Simulation summary

Compound & Space group & Case & Theory & Remark & Result & lab value \\
\hline
A15 Mo$_{3}$Pt & - & - & PBE & - & volume 15.7 Å3/atom & volume = 15.50 Å³/atom (diffraction) \\
ScMn$_{6}$GaGe$_{5}$ & P$\bar{6}$m2 & - & PBE & - & volume 14.2 Å3/atom & - \\
Sr$_{2}$TiRuO$_{6}$ & P4/mmm & +3% uniaxial strain along [100] & PBE & - & volume 12.4 Å3/atom & - \\
BaSrRuO$_{4}$ & I4mm & +2% biaxial strain in the (001) plane & r2SCAN & - & theoretical band gap 0.00 eV & - \\
IrNi$_{3}$Si$_{4}$ & Pm & -1.5% biaxial strain in the (010) plane & PBEsol & - & volume 12.4 Å3/atom & - \\
KCu$_{2}$NbSe$_{4}$ & Ama2 & at 2 GPa & PW91 & doubtful & CBM effective mass 1.37 m_e & - \\
L12 TiCo$_{3}$ & Pm$\bar{3}$m & - & PBE & - & magnetization M 0.69 Bohr magnetons per atom & - \\
PdNi$_{7}$ & P2/m & +3% biaxial strain in the (001) plane, other dimensions held & PBEsol & - & electronic DOS in a window of about ±0.2 eV centered on the Fermi energy 1.744 states/eV per atom; degree of spin polarisation around E$_{F}$ -80.21 %; largest local magnetic moment (spin contribution) 0.695 μB; ΔE vs. the undeformed cell 28.95 meV per atom; average in-plane stress (tensile positive) 13.15 GPa & - \\
Na$_{2}$MnN$_{2}$ & P$\bar{3}$m1 & - & PBEsol & - & frequency of the lowest Γ-point optical mode (negative values denote imaginary frequencies) -45.63 cm^-1 & - \\
SnGeSeTe & - & sheet, -1.6% uniaxial strain along a shortest lattice vector & rev-vdW-DF2 & doubtful & EA 3.63 eV & - \\
LaRu$_{2}$FeO$_{6}$ & R3 & - & r2SCAN & - & magnetization M 0.49 Bohr magnetons per atom & - \\
Ta$_{2}$NbAsO$_{10}$ & Amm2 & +1.5% biaxial strain in the (001) plane & PBE & - & volume 16.7 Å3/atom & - \\
WO$_{3}$ & Cmcm & -3% uniaxial strain along [100], other dimensions held & MACE-MPA-0 (machine-learned potential) & without LO-TO splitting & highest-frequency Γ mode without LO–TO splitting 877 cm^-1 & - \\
Sn$_{2}$GeSi & C222 & - & PET-MAD-S 1.6 (machine-learned potential) & - & frequency of the lowest Γ-point optical mode (negative values denote imaginary frequencies) 41.23 cm^-1 & - \\
alpha-quartz SiO2 & P3221 & - & PBE & - & unit-cell parameter a 5.029 angstrom; lattice constant c 5.518 angstrom; D$_{calc}$ 2.476 g/cm³; average distance from each atom to its closest neighbor 1.625 angstrom; shortest interatomic distance involving Si 1.625 angstrom & a = 4.913, c = 5.405 Å (α-quartz), density = 2.65 g/cm³ (α-quartz (low quartz)) \\
Mg$_{3}$Zn$_{2}$CdO$_{6}$ & Pm & -2.4% uniaxial strain along [010] & r2SCAN & - & theoretical minimum direct band gap 1.609 eV & - \\
Ta$_{3}$Zr$_{2}$NbN$_{3}$ & Cm & +1% biaxial strain in the (001) plane & r2SCAN & - & distance from Nb to its farthest first-shell neighbor 2.219 angstrom; strain perpendicular to the (001) plane -0.755 % & - \\
phenacite-type Ge$_{3}$N$_{4}$ & - & - & r2SCAN & - & CBM effective mass 0.26 m_e & - \\
T-phase AgNbO$_{3}$ & - & -2% biaxial strain in the (001) plane & PBEsol & - & ΔE vs. the undeformed cell 11.59 meV per atom; average in-plane stress (tensile positive) -7.598 GPa & - \\
Ti$_{3}$VSi$_{8}$ & C222 & - & LDA & - & electronic DOS in a window of about ±0.4 eV centered on the Fermi energy 0.317 states/eV per atom & - \\
Na$_{2}$Ga & I4/mcm & - & r2SCAN & - & formation energy per atom -0.05 eV per atom & - \\
TaNbC2 & P-6 & - & PET-OMAD-S (machine-learned potential) & - & formation energy per atom -0.16 eV per atom & - \\
Zr$_{2}$TiSnS$_{8}$ & P2/m & - & PBE+D3(BJ) & - & electronic DOS in a window of about ±0.4 eV centered on the Fermi energy 0.127 states/eV per atom & - \\
InGaSe$_{2}$Te & R3m & - & PBEsol & - & electronic DOS in a window of about ±0.2 eV centered on the Fermi energy 0.272 states/eV per atom & - \\